Task: estimate the r2SCAN result for tetragonal Au2InTm2 (P4/mbm, No. 127).
Answer: volume per atom 22.3 Å3/atom

Q: What does r2SCAN give for Sr2Ru3O8 (C2/m)?
A: The volume per atom is 13.8 Å3/atom.

Task: estimate the r2SCAN result for tetragonal CaFeMnSi2 (I-4m2, No. 119).
Answer: volume per atom 16.4 Å3/atom

Q: What does r2SCAN give for orthorhombic Ag5Ga5Sr2 (Pmmm, No. 47)?
A: The volume per atom is 20.3 Å3/atom.

Task: estimate the r2SCAN result for tetragonal CaNi4Sb2 (I4/mcm, No. 140).
Answer: volume per atom 16.2 Å3/atom

Q: What does r2SCAN+rVV10 give for IrGa2 (Fddd)?
A: The volume per atom is 16.0 Å3/atom.
When IrGa2 (Cmcm) is measured, the volume is 15.32 Å³/atom (diffraction).

Task: estimate the r2SCAN result for rhombohedral Al2Ge3La2 (R-3m, No. 166).
Answer: volume per atom 24.8 Å3/atom

Task: estimate the r2SCAN result for tetragonal thallium indium telluride.
Answer: volume per atom 34.1 Å3/atom
Measurements on it find a volume of 32.28 Å³/atom (diffraction).

Task: estimate the r2SCAN result for La2Pt3Si (P21/m).
Answer: volume per atom 21.5 Å3/atom

Q: What does r2SCAN0 give for monoclinic F7HfPr (P2_1, No. 4)?
A: The volume per atom is 16.7 Å3/atom.

Q: What does r2SCAN give for In3AlP4 (I-42m)?
A: The volume per atom is 24.3 Å3/atom.

Task: estimate the r2SCAN result for CaMg4Ag2 (P42/mnm).
Answer: volume per atom 22.7 Å3/atom

Task: estimate the r2SCAN result for orthorhombic K2O7Sn3 (Pnma, No. 62).
Answer: volume per atom 14.1 Å3/atom

Task: estimate the r2SCAN+rVV10 result for orthorhombic NOTi3 (Imm2, No. 44).
Answer: volume per atom 11.1 Å3/atom

Q: What does HSE06 give for rhombohedral La3O6Pb (R-3, No. 148)?
A: The volume per atom is 17.9 Å3/atom.

Q: What does r2SCAN+D4 give for monoclinic AsGe3P2 (C2/m, No. 12)?
A: The volume per atom is 22.4 Å3/atom.